DFT results

| Compound | Space group | System | Theory | Remark | Result | experiment |
|---|---|---|---|---|---|---|
| tetragonal BeCdO2 | No. 122 | under 6 GPa pressure | PBEsol | - | lowest q = 0 optical phonon frequency ν_opt (minus sign if imaginary) 120.2 cm-1; orientation-averaged phonon thermal conductivity at 300 K 8.963 W/m-K; κL (⊥ c, 300 K) 9.255 W/m-K; c-axis component of the lattice thermal conductivity tensor at 300 K 8.379 W/m-K; average lattice thermal conductivity of the isotopically pure crystal at 300 K 9.206 W/m-K | - |
| tetragonal SrAuPdSi2 | No. 119 | - | PET-OMAD-S (machine-learned potential) | - | bulk elastic modulus 99 GPa | - |
| Al4NP2Sb | P-4m2 | - | PBEsol | - | electronic DOS in a window of about ±0.2 eV centered on the Fermi energy 0.045 states/eV per atom | - |
| NiWO4 | P2/c | -0.75% biaxial strain in the (010) plane | HSE06 | not the ground state | maximum spin magnetic moment on a single atom 1.752 μB; E(ε) − E(0) 1.116 meV atom⁻¹; mean in-plane stress σ∥ (positive = tensile) -2.223 GPa | unstrained NiWO4 (P2/c): ordered moment = 2.25 μB (single crystal, for Ni, single-crystal neutron diffraction) |
| cubic Ca2NiPd | No. 225 | - | PBEsol | - | elastic constant C44 29.84 GPa; ν_VRH 0.343; polycrystalline longitudinal sound velocity 4.137 km/s; speed of sound (shear waves, polycrystal) 2.021 km/s; θD from elastic constants 249.1 K | - |
| tetragonal B4AsBi3 | No. 121 | - | r2SCAN | - | conduction-band effective mass 0.29 mₑ | - |
| tetragonal AgAlSe2 (silver aluminum selenide) | No. 84 | - | PET-OMAD-S (machine-learned potential) | - | V/N 27.9 Å³/atom | AgAlSe2 (I-42d): volume = 23.83 Å³/atom (diffraction) |
| Zn2Ga3InO8 | R-3m | - | B1WC | - | theoretical VBM–CBM gap 3.52 eV | - |